Simulation summary

compound, symmetry, lab value, theory, bulk modulus B [GPa]
PbFeO(BO3), Pnma, -, "PBEsol, Reuss's bound, as under hydrostatic pressure", 53
ilmenite FeTiO3, R-3, "bulk modulus 177 GPa (ilmenite, K' fixed at 4, high-pressure X-ray diffraction)", B3LYP, 164
H2 Mg7 O16 Si4, C2, "Mg1.75SiH0.5O4 (alloy, hydrous wadsleyite, Imma): bulk modulus 153 GPa (single crystal, 298 K, K0' fixed at 4, X-ray diffraction)", SCAN, 150
rock salt zirconium(III) nitride, -, bulk modulus 248 GPa, r²SCANh, 272
rock salt europium monotelluride, -, bulk modulus 35.7 GPa (77.6 K), BEEF-vdW, 29
colquiriite lithium calcium aluminium fluoride, -, -, DFT (PBE), 66
211 MAX phase vanadium aluminium carbide, -, "bulk modulus 201 GPa (powder, synchrotron X-ray diffraction in diamond-anvil cell)", optB88-vdW, 172
α-silver gallate, -, "bulk modulus 172 GPa (delafossite, powder, high-pressure X-ray diffraction)", DFT (PBE), 136
brucite Mg(OH)2, P-3m1, "bulk modulus 39.6 GPa (brucite (CdI2-type, trigonal), 300 K, synchrotron powder X-ray diffraction under pressure)", optB86b-vdW, 52
Ta, Im-3m, bulk modulus 200 GPa, rev-vdW-DF2, 203
TbN (terbium(III) nitride), Fm-3m, bulk modulus 176 GPa (high-pressure X-ray powder diffraction to 43 GPa), r²SCAN0, 178
bertrandite (Be4Si2O7(OH)2), -, "bulk modulus 70 GPa (bertrandite, single crystal, isothermal, static compression)", revTPSS, 65